According to evGW0 from r²SCAN, SrAl2O4 [P21] has a smallest direct gap from eigenvalue self-consistent GW0 of 7.76 eV. Measurements on SrAl2O4 (P21) find an optical gap of 6.5 eV (onset of fundamental absorption in VUV spectra).
At the PBEsol level, Sn3PdSr [I4mm] shows an enthalpy of formation of -0.61 eV/atom.
According to HSE06, ZnCd2Te3 [Cc] has a theoretical band gap Eg of 1.76 eV.
According to r2SCAN, the (101) facet of GaCuMn [Imma] has a surface energy γ of 1.26 J m⁻².